Simulation summary

| crystal | space group | case | measured | functional | remark | result |
|---|---|---|---|---|---|---|
| HfSeH₂ | #31 | under uniaxial strain of -1% in the [100] direction | - | PBEsol | - | volume per atom 11.5 Å³/atom |
| SiSn | P-6m2 | -0.8% biaxial strain in the (0001) plane | - | SOGGA11 | - | computed band gap 0.00 eV |
| In₄As₃Bi | #215 | - | - | AM05 | - | volume per atom 30.7 Å³/atom |
| lanthanum copper oxysulfide | #129 | - | volume 17.00 Å³/atom (diffraction) | r2SCAN | - | volume per atom 16.9 Å³/atom |
| alpha-yttrium dicarbide | - | -1% equibiaxial strain in (001) | - | PBEsol | - | D(E) averaged from about 0.2 eV below to about 0.2 eV above EF 0.251 states/eV per atom; average vF 9.433 10⁵ m/s; strain-induced change in total energy 2.433 meV/atom; average in-plane stress (tensile positive) -2.964 GPa |
| ordered Cd₀.₂₅Zn₀.₇₅S₀.₅Se₀.₅ | #6 | - | - | r2SCAN | without LO-TO splitting | highest-frequency Γ mode without LO–TO splitting 319 cm-1 |
| bismuth oxyselenide | #139 | +1% equibiaxial strain in (100) | unstrained Bi2O2Se (I4/mmm): volume 18.49 Å³/atom (diffraction) | LDA | - | volume per atom 18.4 Å³/atom |
| CaCo₂SiGe | #42 | - | - | HISS | - | D(E) averaged from about 0.4 eV below to about 0.4 eV above EF 0.198 states/eV per atom |
| ordered Cd₀.₂Mg₀.₆Zn₀.₂S₀.₄Te₀.₆ | #8 | - | - | r2SCAN | - | length of lattice vector a 14.37 Å; lattice parameter b 4.313 Å; unit cell dimension c 10.58 Å; crystallographic density Dx 4.083 g/cc; average nearest-neighbor distance 2.529 Å; angle β between the conventional lattice vectors a and c 120.1 deg |
| NaLi2Zr3Rh3Sn3 | Imm2 | at 12 GPa | - | r2SCAN | - | lowest ω_opt(Γ) (< 0 if imaginary) 109.9 cm-1 |
| zirconium monophosphide | #225 | - | volume 18.30 Å³/atom (diffraction) | LDA | - | volume per atom 17.7 Å³/atom |
| rock-salt lead monosulfide | - | - | volume 25.86 Å³/atom (120 K, diffraction) | PBEsol | - | volume per atom 25.8 Å³/atom |
| Ba₃P₂O₂Se₆ | #164 | +1.5% equibiaxial strain in (0001), other strain components zero | - | r2SCAN | - | lowest ω_opt(Γ) (< 0 if imaginary) -35.18 cm-1; ε∞ (isotropic average) 4.485; n∞ (orientational average) 2.118 |
| Sr4SbBiO | I4mm | - | - | r2SCAN | - | ΔEf -1.77 eV atom⁻¹ |
| AcSCl | #216 | -0.5% equibiaxial strain in (111) | - | HSE12 | - | volume per atom 28.8 Å³/atom |
| TiRh3 | P63/mmc | - | - | PBEsol | - | ρph(300 K) in the ab plane 22.40 μΩ-cm; c-axis resistivity due to electron-phonon scattering at 300 K 15.14 μΩ-cm; electron-phonon coupling parameter 0.493; electron MFP at 300 K 5.660 nm |
| Pt | Fm-3m | - | resistivity 10.6 μΩ cm (face-centered cubic) | r2SCAN | - | electrical resistivity at 300 K 10.1 μΩ-cm |
| Ba₃Sr₃P₃ICl₂ | #8 | -3.6% equibiaxial strain in (001), other strain components zero | - | PBEsol | without LO-TO splitting | highest-frequency Γ mode without LO–TO splitting 269 cm-1 |
| GaAlB3N5 | R3m | -0.75% biaxial strain in the (0001) plane | - | MS0 | - | volume per atom 7.7 Å³/atom |
| KSnGaF₆ | #149 | - | - | r2SCAN | - | volume per atom 15.8 Å³/atom |
| L12 ZrIr₃ | #221 | - | - | PET-OMAD-S (machine-learned potential) | - | VRH shear modulus G 150.2 GPa; polycrystalline Young's modulus (Hill) 378.4 GPa; C11 404.1 GPa; C12 191.8 GPa; C44 189.4 GPa; Poisson's ratio (Hill) 0.260 |
| TiZr₂Al | #139 | - | - | PBEsol | - | lowest ω_opt(Γ) (< 0 if imaginary) 128.4 cm-1; ρph(300 K) in the ab plane 35.24 μΩ-cm; c-axis resistivity due to electron-phonon scattering at 300 K 80.82 μΩ-cm; electron-phonon coupling parameter 0.616; electron MFP at 300 K 2.897 nm |
| ordered SnSSe₀.₅Te₀.₅ | #1 | - | - | r2SCAN+D3(BJ) | - | computed band gap 0.16 eV |
| CsRbLa2O4 | P-6m2 | - | - | TM | - | hole conductivity effective mass (directional harmonic mean) 1.605 m₀ |
| SrAgGaGe₂ | #119 | - | - | OFR2 | - | volume per atom 21.2 Å³/atom |
| brownmillerite-type Sr₂In₂O₅ | - | under uniaxial strain of +1.6% in the [100] direction | - | PBEsol | doubtful | ε∞ (isotropic average) 4.322; n∞ (orientational average) 2.079 |
| Hf₅Pt₃ | #115 | - | - | PBEsol | - | D(E) averaged from about 0.2 eV below to about 0.2 eV above EF 0.704 states/eV per atom; VRH shear modulus G 71.75 GPa; polycrystalline Young's modulus (Hill) 189.2 GPa; C11 291.8 GPa; C12 103.0 GPa; C13 104.2 GPa |
| TaNiSi | #216 | +2% equibiaxial strain in (001) | - | MACE-MPA-0 (machine-learned potential) | - | lowest ω_opt(Γ) (< 0 if imaginary) 172.3 cm-1 |
| ordered Sc₃Si₀.₅Ge₀.₅C | #225 | - | - | LDA | - | computed band gap 0.00 eV |
| Ti3Ir2CoAl3 | P-62m | - | - | r2SCAN+rVV10 | - | volume per atom 14.5 Å³/atom |
| gallium sesquioxide | #160 | -1.5% equibiaxial strain in (0001) | Ga2O3 (β, C2/m): electron mobility 152 cm²/(V s) (single crystal, 298 K, Hall mobility, n-type, highest reported for bulk crystals) | PBEsol on HSE06 bands+SOC | - | isotropic average of the electron mobility at T = 300 K 165.1 cm2/V·s; mean mobility of electrons parallel to the strained plane at T = 300 K 174.9 cm2/V·s; out-of-plane electron mobility at 300 K under in-plane strain 145.4 cm2/V·s |
| BeZn₂STe₂ | #186 | +3% equibiaxial strain in (112̄0) | - | r2SCAN | - | strain-induced change in total energy 16.07 meV/atom; average in-plane stress (tensile positive) 3.529 GPa |